Hf2TiC3 (Immm), (001) surface, 9.6 Å film
functional: PBEsol
γ_surf: 3.80 J m⁻²

TiC, (001) film, film thickness ~9 Å
functional: PW91
density of states within about 0.2 eV of the Fermi energy: 0.172 states/eV per atom

PbSe (Cmcm, #63)
functional: HSE06@PBE
calculated direct band gap: 1.212 eV
experiment: PbSe (rocksalt, Fm-3m): smallest direct gap = 0.29 eV (300 K, direct)

ordered Si2.25Ge0.75N4 (P1, #1), neutral nitrogen vacancy (site 5 of 16), 28-atom simulation cell, with respect to the elemental phases
functional: r2SCAN
remark: doubtful: it includes the strain energy of another functional's geometry
formation energy E_f: 4.85 eV

MnSn2(101) slab (I4/mcm, #140), film 8.2 angstroms in thickness
functional: PBEsol
total magnetic moment per atom: 0.76 Bohr magnetons per atom

TiPtSi2(100) slab (Pmn2_1, #31), film 4.0 angstroms in thickness
functional: LDA
density of states within about 0.2 eV of the Fermi energy: 0.621 states/eV per atom

Pt5TlSi (P4/mmm), under +2.25% of biaxial strain in the (001) plane (on the ordered crystal's own axes)
functional: LDA
remark: doubtful
density of states within about 0.4 eV of the Fermi energy: 0.462 states/eV per atom

delta-TiH2 (Fm-3m, #225), tin-for-titanium substitution, 1/16 substitution
functional: PBEsol
substitution energy: 4.65 eV

zinc-blende CdO
functional: PBEsol
a: 5.073 Å
density ρ: 6.532 g/cm³
mean nearest-neighbour (NN) spacing: 2.197 Å
minimum nearest-neighbour distance: 2.197 Å
experiment: CdO (cubic, Fm-3m): density = 8.192 g/cm³

Mg2CdZn2O5 (Cm)
functional: mBJ
calculated width of the largest electronic gap close to EF: 2.826 eV
calculated HOMO-LUMO gap: 2.826 eV

Sc2AlN3 (P-3m1, #164), cadmium-for-aluminum substitution, 1/4 substitution
functional: PBEsol
substitution energy: 5.31 eV

HfSeTe, Sb substituting for Se in a sheet, 25% Sb
functional: r2SCAN
remark: doubtful
workfunction: 5.40 eV

MgGa2O4 (I4_1/amd, #141)
functional: HSE06@PBE
remark: doubtful: differences from other cells or methods may come from unequal k-meshes, smearings or other settings
calculated width of the largest electronic gap close to EF: 4.705 eV
calculated HOMO-LUMO gap: 4.705 eV

In2SeS (Cm), sheet, 1 layer
functional: PBE+D3(BJ)
remark: doubtful
ionization potential: 6.14 eV

α-PbO (P4/nmm), sheet, 3 layers
functional: LDA
calculated direct band gap: 1.953 eV
experiment: bulk PbO (P4/nmm): smallest direct gap = 2.84 eV (300 K, optical absorption)

ordered In0.2Ga0.8As (I-4, #82)
functional: PBEsol
ΘD (elastic): 307.1 K

ordered Hf0.5Ti0.5N(110) slab (P4/mmm, #123), film 4.3 angstroms in thickness
functional: LDA
workfunction: 3.04 eV

Ga3AlP3As (R3m, #160), neutral gallium vacancy (site 2 of 3), supercell size: 32 atoms
functional: PBEsol
remark: doubtful
net μ_spin per cell: 0.185 μ_B
highest spin magnetic moment among all atomic sites: 0.041 μ_B

marcasite-type NiAs2(010) slab, film 5.8 angstroms in thickness
functional: r2SCAN
remark: doubtful: it includes the strain energy of another functional's geometry
γ_surf: 1.11 J m⁻²

PtPdSi2 (P2_1/m, #11)
functional: PBE
minimum nearest-neighbour distance: 2.444 Å

dhcp Al(0001) slab, film 4.7 angstroms in thickness
functional: LDA
remark: doubtful: it includes the strain energy of another functional's geometry
γ_surf: 0.92 J m⁻²
experiment: Al (Fm-3m): mean surface energy = 0.98 J/m² (solid-vapor surface)

ScCu2AlO4 (P-3m1), (11-20) surface, 4.5 Å film
functional: rigid-ion Morse (force field)
γ_surf: 1.23 J m⁻²

GeSc2Se2Te2 (Imm2), (100) surface, 11.2 Å film
functional: PBE
conduction band minimum below the vacuum level: 4.18 eV

hexagonal NiS(10-10) slab, film 6.0 angstroms in thickness
functional: LDA
γ_surf: 0.80 J m⁻²